DFT results

formula & space group & system & method & result & measured \\
\hline
Ru$_2$SnPb$_3$O$_9$ & P4/mmm & +1.5% biaxial strain in (110), no Poisson relaxation & DFT-PBEsol & max. atomic spin moment m$_s$ 1.299 Bohr magnetons; mean biaxial stress (tension positive) 5.533 GPa & - \\
CsCoF3 & C2 & - & PBE+U & max. atomic spin moment m$_s$ 2.800 Bohr magnetons & - \\
BiMn$_2$Sb$_2$O$_7$ & Cmc2$_1$ & - & DFT-r2SCAN & max. atomic spin moment m$_s$ 4.230 Bohr magnetons & - \\
Fe$_2$Na$_6$O$_5$ & P4$_2$/mnm & - & DFT-r2SCAN & max. atomic spin moment m$_s$ 3.470 Bohr magnetons & - \\
TaMn$_3$RbO$_9$ & P-6c2 & - & DFT-r2SCAN & max. atomic spin moment m$_s$ 2.870 Bohr magnetons & - \\
Cr$_2$Bi$_2$Cu$_2$O$_9$ & P2$_1$/c & - & PBE+U & max. atomic spin moment m$_s$ 1.970 Bohr magnetons & - \\
Co$_3$TaLi$_4$O$_8$ & R-3m & - & PBE+U & max. atomic spin moment m$_s$ 2.807 Bohr magnetons & - \\
CrMgK$_2$F$_6$ & I4/mmm & at 5 GPa & DFT-PBE & max. atomic spin moment m$_s$ 3.672 Bohr magnetons & - \\
VTe2 & - & sheet & DFT-HSE06 & max. atomic spin moment m$_s$ 1.399 Bohr magnetons & - \\
rhombohedral lanthanum iron oxide & - & - & HSEsol & max. atomic spin moment m$_s$ 4.017 Bohr magnetons & LaFeO3 (Pnma): ordered moment = 3.77 μB (powder, for Fe, time-of-flight neutron diffraction) \\
Na2Mn3AsO8 & R-3m & - & PBE+U & max. atomic spin moment m$_s$ 3.920 Bohr magnetons & - \\
Mn$_2$SbO$_6$ & P4$_2$/mnm & - & PBE+U & max. atomic spin moment m$_s$ 3.640 Bohr magnetons & - \\